PET-OMAD-S (machine-learned potential) run on LiNaS4Sc2 in P4/mmm, no. 123 finished: bulk modulus B = 76 GPa
GGA-PBE run on rhombohedral BiFeO3 in R3c, -1.5% biaxial strain in the (0001) plane (remark: not the ground state) finished: spin polarization near the Fermi level = -50.14 %, max. atomic spin moment m_s = 3.186 μB, strain energy = 4.830 meV atom⁻¹, average of the two in-plane principal stresses (tension taken as positive) = -3.458 GPa [observed: BiFeO3 (R3c): ordered moment 3.9 μB (for Fe, give or take 0.2, including the spin that spreads onto neighbouring oxygen, at 5 K, by inelastic neutron scattering, on a single crystal)]
r2SCAN+D3(BJ) run on AlSb finished: average volume per atom = 29.1 Å³ per atom [observed: volume 28.86 Å³/atom (diffraction)]
PBE+D3(BJ) run on CaH2O2 in P-3m1, no. 164, +1.5% biaxial strain in the (0001) plane finished: ε_s = 9.6
LDA run on MgO2Zn in Cm, no. 8, +0.75% biaxial strain in the (001) plane finished: strain energy = 0.742 meV atom⁻¹, average of the two in-plane principal stresses (tension taken as positive) = 1.349 GPa
GGA-PBEsol run on frankdicksonite (BaF2) finished: VRH shear modulus G = 24.75 GPa, Young's modulus (Voigt–Reuss–Hill average) = 65.39 GPa, second-order elastic constant C11 = 94.36 GPa, second-order elastic constant C12 = 44.08 GPa, second-order elastic constant C44 = 24.49 GPa [observed: shear modulus 25.2 GPa (295 K, Hill average of single-crystal elastic constants), Young's modulus 65.6 GPa, C11 91.99 GPa (single crystal, 298 K), C12 40.3 GPa (fluorite, single crystal), C44 25.4 GPa (CaF2 type, single crystal, 298 K)]
GGA-PBE run on GaN, on the lattice of AlN finished: bulk modulus B = 260 GPa [observed: unstrained GaN (wurtzite, P63mc): bulk modulus 204 GPa]
MACE-MPA-0 (machine-learned potential) run on AlNZr in P31m, no. 157 finished: VRH shear modulus G = 51.04 GPa, Young's modulus (Voigt–Reuss–Hill average) = 138.0 GPa, second-order elastic constant C11 = 254.9 GPa, second-order elastic constant C12 = 133.4 GPa, second-order elastic constant C13 = 109.2 GPa, second-order elastic constant C33 = 203.3 GPa
HSE06 run on AsGa2Sb in P-4m2, no. 115 finished: computed minimum direct band gap = 0.613 eV [observed: GaAs0.5Sb0.5 (alloy, F-43m): band gap 0.81 eV]
GGA-PBEsol run on Na2NbO6Ta in P4/m, no. 83 finished: average volume per atom = 11.9 Å³ per atom
GGA-PBEsol run on Ti2TaC2Si in P63mc finished: electronic DOS in a window of about ±0.4 eV centered on the Fermi energy = 0.307 states/eV per atom
GGA-PBEsol run on MoReS4, sheet, +1.6% biaxial strain in its plane (remark: doubtful: the average over energy may be far from the value at the Fermi level itself, and can even change the other way) finished: electronic DOS in a window of about ±0.2 eV centered on the Fermi energy = 0.586 states/eV per atom
LDA run on Al3BN4 in Cm, no. 8 (remark: doubtful) finished: electron band mass = 0.75 m0
MACE-MPA-0 (machine-learned potential) run on Cu2MgNd2 in P4/mbm, no. 127, -2.4% biaxial strain in the (001) plane finished: average volume per atom = 23.1 Å³ per atom [observed: unstrained Cu2MgNd2 (P4/mbm): volume 23.26 Å³/atom (diffraction)]
GGA-PBEsol run on Pd finished: electronic DOS in a window of about ±0.2 eV centered on the Fermi energy = 2.239 states/eV per atom, average Fermi velocity = 2.812 10⁵ m/s
GGA-PBEsol run on HgSe2Zn in P3m1, no. 156 finished: minimum optical phonon frequency ω_min at the Γ point (imaginary modes negative) = 28.41 cm-1
PET-OMat-S+D3(BJ) (machine-learned potential) run on Cd6S7Zn in I-4m2, no. 119, -1% biaxial strain in the (110) plane finished: average volume per atom = 24.2 Å³ per atom
LDA run on Ge2SSe2Sn2Te in Pm, no. 6 finished: computed minimum direct band gap = 0.379 eV
EAM (force field) run on CoNi3 in P63/mmc, no. 194 finished: average volume per atom = 11.0 Å³ per atom
GGA-PBEsol run on BaMg4 in I4/mmm, no. 139 finished: enthalpy of formation = 0.02 eV atom⁻¹
HSEsol run on NiO3Sb in R3, no. 146 finished: computed bandgap energy = 2.54 eV
PBE+D3(BJ) run on S3SeTiZr in P3m1, no. 156 finished: cell length a = 3.535 Å, unit cell dimension c = 11.45 Å, density ρ = 4.213 g/cm^3, average nearest-neighbor distance = 2.506 Å
LDA run on Al4GaP5 in Imm2, no. 44 finished: enthalpy of formation = -0.57 eV atom⁻¹
r²SCAN run on cubic perovskite HfO3Pb, at 4 GPa, started as Pmmm finished: computed bandgap energy = 2.91 eV [observed: HfO3Pb (perovskite, Pbam) at ambient pressure: band gap 3.4 eV (optical measurement)]